crystal & symmetry & case & functional & remark & result & lab value \\
\hline
intermetallic BaMgAu$_{2}$Al$_{2}$ & P$\bar{3}$m1 & - & PBEsol & - & lowest optical phonon frequency at Γ (imaginary shown as negative) 59.39 cm^-1; phonon resistivity ρ$_{ph}$ perpendicular to c at T = 300 K 11.32 μΩ·cm; ρ$_{c}$ (phonon-limited, 300 K) 356.4 μΩ·cm; EPC constant λ 0.392; electronic mean free path ℓ at 300 K 9.603 nm & - \\
Si$_{5}$C & Imm2 & under an applied pressure of 1.5 GPa & PBEsol & - & density of states within about 0.2 eV of the Fermi energy 0.086 states/eV per atom; orientationally averaged unscreened plasma frequency 1.790 eV; orientationally averaged ρλ figure of merit 76.45 10⁻¹⁶ Ω m² & - \\
Ba$_{2}$RhVO$_{6}$ (barium rhodium vanadium oxide) & Fm$\bar{3}$m & - & PBEsol & doubtful: the gap is so narrow that the bands may be inverted & electron effective mass 0.32 m0 & - \\
LaPt$_{2}$PdSi$_{2}$ (lanthanum platinum palladium silicide) & P$\bar{3}$m1 & - & OFR2 & - & density of states within about 0.2 eV of the Fermi energy 0.438 states/eV per atom & - \\
Ti3Zn2In & P4/mmm & - & r²SCAN & - & density of states within about 0.2 eV of the Fermi energy 1.007 states/eV per atom & - \\
KCuC$_{2}$ (potassium copper carbide) & P4$_{2}$/mmc & - & HSE06 & without LO-TO splitting & maximum zone-center phonon frequency (no LO-TO splitting) 2050 cm^-1 & highest zone-centre phonon = 1959 cm⁻¹ (powder, Raman) \\
TaRuPtNi & Pmmm & - & LDA & - & E$_{form}$ -0.49 eV per atom & - \\
TaNbCTe$_{2}$ & C2/m & - & r2SCAN+D3(BJ) & without LO-TO splitting & maximum zone-center phonon frequency (no LO-TO splitting) 583 cm^-1 & - \\
intermetallic Fe$_{6}$Ir$_{2}$RhAu$_{3}$ & C2/m & - & PBEsol & - & E$_{mix}$ (ref. Fe$_{2}$RhAu and Fe$_{2}$IrAu, both P4/mmm) -0.888 meV atom⁻¹; Poisson's ratio ν$_{H}$ in the Hill approximation 0.305; polycrystalline P-wave velocity 4.822 km s⁻¹; polycrystalline shear wave velocity 2.556 km s⁻¹; θ$_{D}$ from elastic constants 356.7 K & - \\
MgCaO2 & R-3m & -1.6% biaxial strain in the (0001) plane & HSE06 & - & theoretical minimum direct band gap 6.243 eV & - \\
CuAu-ordered CuAlSe$_{2}$ & - & - & rVV10 & - & theoretical minimum direct band gap 0.762 eV & CuAlSe2 (I-42d): band gap = 2.74 eV (single crystal, 77 K, photoreflectance A exciton) \\
AgGaGeSeS3 & P1 & - & PBEsol & - & polycrystalline shear modulus in the Voigt-Reuss-Hill approximation 19.11 GPa; VRH-averaged elastic modulus E 49.02 GPa; Poisson's ratio ν$_{H}$ in the Hill approximation 0.283; polycrystalline P-wave velocity 3.767 km s⁻¹; polycrystalline shear wave velocity 2.073 km s⁻¹ & - \\
InGa$_{2}$Sb$_{3}$ (indium gallium antimonide) & C222 & - & HSE06 & - & electron effective mass 0.02 m0 & - \\
MgHgPb2As3P & P1 & on the lattice of MgHgSn2As3P & r²SCAN & - & mean NN distance 2.546 Å; avg. NN distance at the Pb site (4 neighbors) 2.653 Å & - \\
Rb3LaCl6 & R-3 & - & SevenNet-0 (machine-learned potential) & - & lowest optical phonon frequency at Γ (imaginary shown as negative) 38.87 cm^-1 & - \\
K$_{4}$AuCl$_{3}$ (potassium gold chloride) & Pm$\bar{3}$m & - & HSE06 & - & theoretical bandgap energy 4.35 eV & - \\
CdSiF$_{6}$ & R$\bar{3}$ & +2% biaxial strain in (10$\bar{1}$0), no Poisson relaxation & HSE06 & - & theoretical bandgap energy 7.39 eV & - \\
Zr4B2TeSe & P-6m2 & - & PBEsol & - & lowest optical phonon frequency at Γ (imaginary shown as negative) 96.86 cm^-1; phonon resistivity ρ$_{ph}$ perpendicular to c at T = 300 K 32.58 μΩ·cm; ρ$_{c}$ (phonon-limited, 300 K) 78.42 μΩ·cm; EPC constant λ 0.492; electronic mean free path ℓ at 300 K 4.108 nm & - \\
Cs$_{2}$SnCl$_{2}$I$_{2}$ & I4/mmm & - & PBEsol & - & electron effective mass 0.24 m0 & - \\
Pb$_{2}$Si$_{3}$C$_{3}$ & Pm & - & LDA & - & theoretical bandgap energy 0.00 eV & - \\
intermetallic Au$_{3}$Al & Immm & - & PBEsol & - & unit cell dimension a 3.618 Å; lattice constant b 4.214 Å; length of lattice vector c 8.639 Å; calculated density 15.58 g/cm³; mean NN distance 2.684 Å & - \\
intermetallic Sc$_{8}$Zr$_{2}$ZnHg & I4/mmm & uniaxial strain ∥ [110]: +2%, transverse dimensions constant & PET-OMAD-S (machine-learned potential) & without LO-TO splitting & maximum zone-center phonon frequency (no LO-TO splitting) 205 cm^-1 & - \\
intermetallic CaY$_{3}$ & P$\bar{6}$m2 & - & r²SCAN & - & density of states within about 0.2 eV of the Fermi energy 1.697 states/eV per atom; ⟨v$_{F}$⟩ 1.347 10⁵ m/s; orientationally averaged unscreened plasma frequency 1.533 eV; basal-plane Drude plasma energy ħω_p 1.761 eV; Drude plasma energy ħω_p along the c axis 0.924 eV; orientationally averaged ρλ figure of merit 37.94 10⁻¹⁶ Ω m² & - \\
intermetallic LaAgCuZn$_{3}$ & Amm2 & - & PBEsol & - & average volume per atom 17.5 Å³ per atom & - \\
Y3AgAuIn & I4/mmm & - & r²SCAN & - & density of states within about 0.4 eV of the Fermi energy 0.639 states/eV per atom; highest Γ-point phonon frequency of the simulation cell 174.1 cm^-1; E$_{mix}$ (ref. Y$_{3}$Ag$_{2}$In and Y$_{3}$Au$_{2}$In, both P4/mmm) -3.309 meV atom⁻¹ & - \\
MgIn$_{2}$SnO$_{6}$ (magnesium indium tin oxide) & R3 & [1$\bar{1}$00] axis strained uniaxially by -0.5% & r²SCAN & - & average lateral strain 0.163 % & - \\
BaSrLaTaO$_{6}$ & Cm & - & HSE06+BSE & doubtful & electron–hole binding energy of the lowest direct excitonic state 0.680 eV; refractive index at 589 nm including excitonic effects 2.163 & - \\
AlGe$_{2}$Sb & I$\bar{4}$2d & - & HSE06 & - & theoretical minimum direct band gap 0.933 eV & - \\
Ag3Ga & Pm-3m & - & r²SCAN & - & average volume per atom 16.9 Å³ per atom & - \\
Ge2Si7C & R3m & - & HSEsol & - & density of states within about 0.2 eV of the Fermi energy 0.025 states/eV per atom & - \\
Sb$_{2}$AsP$_{9}$ & P1 & - & rev-vdW-DF2 & - & theoretical bandgap energy 0.00 eV & - \\
Cd2Mg2S3Se & Amm2 & - & PBEsol & - & reciprocal of the direction-averaged inverse hole effective mass 0.445 m0; polycrystalline shear modulus in the Voigt-Reuss-Hill approximation 16.95 GPa; VRH-averaged elastic modulus E 46.23 GPa; Poisson's ratio ν$_{H}$ in the Hill approximation 0.363; polycrystalline P-wave velocity 4.552 km s⁻¹ & - \\